DFT results

compound, space group, system, method, remark, result, experimental value
NiPtMo2, Pmmm, -, PET-OMat-S (machine-learned potential), -, bulk modulus 238 GPa, -
WReS3Te, P3m1, -, PBE+D3(BJ), -, cell volume per atom 19.1 A^3/atom, -
MoW3S2Se6, P3m1, (0001)-plane biaxial strain: -1.6%, PBE+D3(BJ), -, strain energy per atom 8.006 meV per atom; mean in-plane stress σ_∥ (positive = tensile) -4.189 GPa, -
In3PSb2, Imm2, -, revPBE, -, cell volume per atom 33.3 A^3/atom, -
Nb2Se5, I4/mmm, -, SevenNet-0 (machine-learned potential), -, elastic stiffness constant C44 7.36 GPa; polycrystalline Poisson's ratio ν (Hill average) 0.365; isotropic aggregate V_P 4.547 km s⁻¹; polycrystalline transverse sound velocity 2.098 km s⁻¹; Debye temperature from elastic constants 204.2 K, -
SnZrPb2O6, I4mm, (001)-plane biaxial strain: +1%, DFT-LDA, -, cell volume per atom 13.8 A^3/atom, -
TiSiC2, R3m, (0001)-plane biaxial strain: +1%, HSEsol, -, theoretical minimum direct energy gap 2.227 eV, -
RuMo2N3, Cmc2_1, -, GGA-PBEsol, -, mass per unit volume 9.518 g/cm3; average nearest-neighbour interatomic distance 2.089 Å; a-axis length 2.853 Å; cell parameter along the b axis 14.84 Å; unit cell dimension c 5.521 Å; average of the 6 shortest interatomic distances from the Ru site 2.141 Å, -
HfVSe4, Pc, -, MACE-MPA-0 (machine-learned potential), -, E_f -0.80 eV/atom, -
AlN, F-43m, -0.8% biaxial strain in the (001) plane, r2SCAN meta-GGA, -, cell volume per atom 10.3 A^3/atom, unstrained AlN (P63mc): volume = 10.43 Å³/atom (diffraction)
Ge4SSe2Te, Cm, -, PBE0@PBE, -, theoretical E_g 1.89 eV, -
HgMg3STe3, Pmm2, -1% [100] uniaxial strain, GGA-PBE, -, directionally averaged hole effective mass (harmonic mean) 0.325 m_0, -
TaNb2CN2, Imm2, +1.5% biaxial strain in the (001) plane, MACE-MPA-0 (machine-learned potential), -, cell volume per atom 11.4 A^3/atom, -
Ti2ZrBa3O9, Pmm2, +1% [001] uniaxial strain, GGA-PBEsol, -, average electron effective mass 0.71 m_0, -
Sn4CdMgO6, P3m1, -, GGA-PBEsol, -, mass per unit volume 5.831 g/cm3; average nearest-neighbour interatomic distance 2.178 Å; a-axis length 3.391 Å; unit cell dimension c 20.23 Å; average of the 4 shortest interatomic distances from the Sn site 2.329 Å, -
PdCuAl4, P4/mmm, -, GGA-PBEsol, doubtful: it includes the strain energy of another functional's geometry, E_f -0.26 eV/atom, -
Li2VBiO6, R3, +2% biaxial strain in the (0001) plane, GGA-PBEsol, -, cell volume per atom 11.4 A^3/atom, -
TiSi2GeO8, P-1, at 4 GPa, GW (G0W0 from PBEsol), -, theoretical minimum direct energy gap 3.974 eV, -
Cd2HgSTe2, P3m1, -, GGA-PBE, -, cell volume per atom 33.4 A^3/atom, -
MoCrB4, P6/mmm, "+2.25% uniaxial strain along [1-100], other dimensions held", GGA-PBEsol, -, "near-Fermi-level density of states (DOS, window half-width ≈ 0.4 eV) 0.478 states/eV per atom; largest atomic spin magnetic moment 1.799 μB", -
Ti2SrCaO6, Fm-3m, -, GGA-PBEsol, -, E_f -3.24 eV/atom, -
ordered AlAs0.5Sb0.5, P-4m2, -, PBE+D3, without LO-TO splitting, top zone-centre optical mode 354 cm^-1, -
ZrTi3O8, Cm, at 5 GPa, GFN1-xTB (tight binding), doubtful, average electron effective mass 2.83 m_0, -
TaTiO4, I-4m2, +1.5% [100] uniaxial strain, SevenNet-0 (machine-learned potential), -, strain energy per atom 0.994 meV per atom; longitudinal stress in uniaxial tension (+) or compression (−) 2.018 GPa, -